MoSiN4 (P-6m2) by r²SCAN -> net moment 0.0 μB/atom
monoclinic W3Si4O8S6 (C2/m, no. 12) by r2SCAN+rVV10 -> density 4.91 g/cm³, energy above competing phases 40 meV/atom, cohesive energy 6.18 eV/atom
monoclinic GeSeS (Cc, no. 9), (010) face by r²SCAN -> surface energy 0.6 J/m2
orthorhombic ruthenium diboride by anisotropic Eliashberg theory in PBEsol -> superconducting temperature by anisotropic Eliashberg theory 0.9 K; vs experiment: superconducting temperature 1.5 K (by magnetic susceptibility, on a polycrystal)
rhombohedral GaSi2AsTe6 (R3, no. 146), temperature: 600, bands: hse06, carriers: holes, doping: 19 by AMSET without the carriers' screening of phonons (r2SCAN's bands fitted to HSE06's, with spin-orbit coupling) -> mobility of holes at 600 K by AMSET 16 cm²/(V s), mobility of holes at 600 K by AMSET along the second-best axis 22 cm²/(V s), share of polar phonons in the pure crystal's scattering of holes at 600 K 89 %, rate at which polar phonons scatter holes in the pure crystal at 600 K 120.6 per ps, mobility with 10¹⁹ holes per cm³ at 600 K by AMSET 14 cm²/(V s), conductivity with 10¹⁹ holes per cm³ at 600 K by AMSET 22 S/cm
orthorhombic CuTe5 (Cmcm, no. 63) by r2SCAN+rVV10 -> energy of formation 0.0 eV/atom
cubic iridium monoboride (F-43m, no. 216) by r²SCAN -> bulk modulus 223 GPa
monoclinic LuCu6Ta7O22 (C2, no. 5) by r2SCAN+U -> shear modulus 60 GPa, Young's modulus 161 GPa
tetragonal La3Be2P4N11 (P4bm, no. 100) by HSE -> computed band gap 3.9 eV
tetragonal Ag3InGa2Se6 (I-4, no. 82) by r2SCAN+rVV10 -> volume 25 Å³/atom
high-temperature La2WO6 by r²SCAN -> share of the positive part of the expansion at 300 K that modes with a negative Grüneisen parameter cancel, by r2SCAN 2 %, mean linear thermal expansion at 300 K in the full quasi-harmonic approximation by r2SCAN 7.5 10⁻⁶/K
orthorhombic Sc3Ni2Si7 (Cmmm, no. 65) by GGA-PBEsol -> volume 15 Å³/atom